Calculated properties

In₂Al₂SSe₃ (Cm, monoclinic) by rVV10 => mean electron mass 0.15 electron masses
TiZn₂Si (P4/mmm, tetragonal), biaxially strained by +2% in the (001) plane, cell otherwise fixed by MACE-MPA-0 (machine-learned potential) => lowest optical phonon at the zone centre (negative if imaginary) 126.3 cm⁻¹
Cd₃Zn₂Se₃STe (Cm, monoclinic) by DFT-HSE06 => highest zone-centre vibration of the computed cell 294.7 cm⁻¹, energy of mixing from Cd3Zn2Se4Te and Cd3Zn2S4Te in the Imm2 structure -0.285 meV/atom
stannite Cu2ZnGeSe4 (I-42m), -1.2% uniaxial strain along [100] by DFT-HSE06 => calculated smallest direct gap 0.868 eV, energy relative to the unstrained cell 0.500 meV/atom, uniaxial stress, positive in tension -0.608 GPa [expt.: unstrained Cu2ZnGeSe4 (I-4): band gap = 1.38 eV (powder, diffuse reflectance)]
silver plumbite (Ag₂PbO₂) (C2/c, monoclinic), -1.2% equibiaxial strain in (010) by DFT-r2SCAN => longest distance from Ag to its first shell of neighbours 2.096 Å, strain normal to the (010) plane 1.839 %
Sn₂WS₅Se (P3m1, trigonal) by optB88-vdW => energy of formation -0.47 eV per atom
WC (P21/m) by DFT-PBEsol => volume 11.0 Å³ per atom [expt.: WC (P-6m2): volume = 10.32 Å³/atom (diffraction)]
Na₃BiS₄ (I4̄3m, cubic) by MACE-MPA-0 (machine-learned potential) (remark: without LO-TO splitting) => top optical phonon 318 cm⁻¹
SrGeSb2O8 (C2/m) by DFT-HSE06 => elastic Debye temperature 356.5 K
Ta₂Ti₃Ge (R3̄m, rhombohedral) by MACE-MPA-0 (machine-learned potential) => lowest optical phonon at the zone centre (negative if imaginary) -63.57 cm⁻¹
TiRuIrSn (I-4m2) by PET-OMAD-S (machine-learned potential) => volume 15.3 Å³ per atom
ZrVCo (Imma, orthorhombic) by DFT-HSE06 (remark: doubtful: it relaxed to a cell whose proportions differ from the given one's by over 8%) => bulk modulus 178 GPa
thortveitite-type scandium pyrogermanate, +0.75% equibiaxial strain in (100) by DSH+SOC => calculated smallest direct gap 7.975 eV
1T-hafnium diselenide, -3.6% equibiaxial strain in (0001) by r²SCAN+D3(BJ)+SOC => volume 23.7 Å³ per atom
Hf8Rh2AgAu (I4/mmm), -1% biaxial strain in the (110) plane by DFT-r2SCAN => lattice constant a 4.573 Å, lattice constant c 22.17 Å, density 13.88 g/cm³, mean distance to the nearest neighbour 2.889 Å, shortest distance from Ag to its first shell of neighbours 2.967 Å, longest distance from Ag to its first shell of neighbours 3.265 Å
GaY₂Ag (Fm3̄m, cubic) by DFT-r2SCAN (remark: without LO-TO splitting) => top optical phonon 155 cm⁻¹
Mg₃Ga (Pm3̄m, cubic) by optPBE-vdW => density of states within about 0.2 eV of the Fermi level 0.398 states/eV per atom, mean Fermi velocity 10.36 10⁵ m/s
ordered Ge₀.₆₂₅Si₀.₃₇₅ (R3m, rhombohedral), uniaxial strain ∥ [112̄0]: -1.2% by DFT-r2SCAN => volume 21.5 Å³ per atom
NaSr₂RbCl₆ (R3, rhombohedral) by DFT-PBEsol => calculated band gap 5.19 eV
Sn3TeSe8 (R-3m) by optB88-vdW => density of states within about 0.4 eV of the Fermi level 0.180 states/eV per atom
CdZnGe (Cmcm) by DFT-PBEsol (remark: doubtful: the cell's symmetry or starting geometry may have kept it from a lower structure) => energy of formation 0.19 eV per atom
ordered Mg₀.₂₅Cd₀.₂₅Zn₀.₅ (I4/mmm, tetragonal) by DFT-PBEsol (remark: doubtful) => mean Fermi velocity 11.62 10⁵ m/s
LiSrP (P6₃/mmc, hexagonal), with the lattice vectors of LiBaP by DFT-HSE06 => calculated band gap 1.64 eV
hexagonal hafnium diboride, biaxially strained by +2.25% in the (101̄0) plane, cell otherwise fixed by r²SCAN+D3(BJ)+SOC => density of states within about 0.2 eV of the Fermi level 0.094 states/eV per atom, energy relative to the unstrained cell 19.74 meV/atom, mean in-plane stress, positive in tension 13.69 GPa
Li₂AlIrO₄ (P2/m, monoclinic), -2% equibiaxial strain in (100) by MACE-MPA-0 (machine-learned potential) => energy relative to the unstrained cell 9.091 meV/atom, mean in-plane stress, positive in tension -8.316 GPa
ZrSn₂GeO₈ (I4̄, tetragonal) by PBEsol0 => calculated band gap 4.92 eV
KCdGaTe₃ (P1, triclinic) by DFT-PBEsol (remark: without LO-TO splitting) => top optical phonon 219 cm⁻¹
chalcopyrite copper aluminum diselenide (I4̄2d, tetragonal), biaxially strained by +2% in the (100) plane, cell otherwise fixed by DFT-r2SCAN (remark: doubtful) => static permittivity 9.2 [expt.: unstrained CuAlSe2 (I-42d): static permittivity = 8.28 (in the basal plane, polarised infrared reflectivity)]
Mo2SSe3 (P-3m1) by r²SCAN+rVV10 (remark: without LO-TO splitting) => top optical phonon 374 cm⁻¹
CaTiIr₂Ge (I4̄m2, tetragonal) by DFT-HSE06 => density of states within about 0.2 eV of the Fermi level 0.436 states/eV per atom
W₂Ru₃Al₃ (Amm2, orthorhombic) by PET-OMAD-S (machine-learned potential) => lowest optical phonon at the zone centre (negative if imaginary) 103.7 cm⁻¹
Ru₃Zn (P6̄m2, hexagonal), +2% equibiaxial strain in (101̄0) by DFT-HSE06 => density of states within about 0.2 eV of the Fermi level 0.412 states/eV per atom, mean Fermi velocity 6.819 10⁵ m/s, energy relative to the unstrained cell 17.86 meV/atom, mean in-plane stress, positive in tension 10.03 GPa